Simulation summary

Hf2PtS2Se4 (Cm) | GW (G0W0 from PBEsol) | calculated smallest direct gap: 1.589 eV
ordered Cs0.5Rb1.5PdH4 (P-4), 4 GPa | LDA | calculated smallest direct gap: 2.950 eV
In2B2Al3P7 (R3m), lattice fixed to that of In2B2Al3As7 | HSE06 | calculated smallest direct gap: 0.724 eV
ZnTiP2O8 (C2/m) | r²SCAN | calculated smallest direct gap: 2.575 eV
CsGeSbBr6 (P312) | HSE06 | calculated smallest direct gap: 3.523 eV | shear modulus (Hill average): 3.75 GPa | Young's modulus (Hill average): 10.07 GPa | elastic constant C11: 19.59 GPa | elastic constant C12: 11.83 GPa | elastic constant C13: 7.40 GPa
GeTiO4 (C2), lattice fixed to that of GeSiO4 | HSE06 | calculated smallest direct gap: 5.696 eV
Sn3HfSSe7 (Cm) | r²SCAN+SOC (remark: doubtful: the gap is so narrow that the bands may be crossed or inverted) | calculated smallest direct gap: 0.652 eV
SbI3 (C2/m), on the lattice of RuI3 | HSE06 | calculated smallest direct gap: 1.895 eV [observed: unstrained SbI3 (R-3): band gap 2.2 eV]
C18H24N2O4 (P-1), at 1 GPa | LDA | calculated smallest direct gap: 1.039 eV
CH4N2Te (P2_1/c) | M06-HF | calculated smallest direct gap: 9.094 eV
ordered Zr0.5Ti0.5O2 (I-4m2) | LDA | calculated smallest direct gap: 2.465 eV [observed: Zr0.5Ti0.5O2 (alloy, Pbcn): band gap 3.65 eV (diffuse reflectance at room temperature)]
C8H10N2O6 (P1) | GW (G0W0 from HSE06) | calculated smallest direct gap: 6.679 eV
Ag2SiSeTe2 (Cmc21), +1.6% biaxial strain in the (100) plane | HSE06 | calculated smallest direct gap: 1.290 eV
Y3CuS6 (P-1) | TPSSh | calculated smallest direct gap: 0.806 eV
NaAuC2 (P4/mmm), -1% (001) biaxial strain | HSE06 | calculated smallest direct gap: 2.158 eV | energy relative to the unstrained cell: 0.607 meV/atom | mean in-plane stress, positive in tension: -0.531 GPa
Ru2As3Bi (Pm) | r²SCAN (remark: doubtful: the gap is so narrow that the bands may be crossed or inverted) | calculated smallest direct gap: 0.592 eV
C6H16Al2Cl4N2 (P-1), -1% uniaxial strain along [010] | HISS | calculated smallest direct gap: 7.959 eV
C5H10N2O5 (C2/c) | HSE06+D3(BJ) | calculated smallest direct gap: 6.412 eV
PbZrO3 (P2_1/m), +1.2% strain applied along the [010] axis | GGA-PBEsol | calculated smallest direct gap: 2.932 eV
SbTeBr (P3m1) | TM | calculated smallest direct gap: 0.924 eV
CsK2TlCl4 (P2/m), +0.5% biaxial strain in the (010) plane | PBEsol0 | calculated smallest direct gap: 5.683 eV | median energy of the optical transitions: 10.79 eV
GaAl2P2As (P3m1) | MVS | calculated smallest direct gap: 2.533 eV
C8H26Al2N4 (P-1), 1.5 GPa | evGW0@r²SCAN | calculated smallest direct gap: 6.622 eV
Li9NTe3 (Pm-3m) | HLE16 | calculated smallest direct gap: 3.177 eV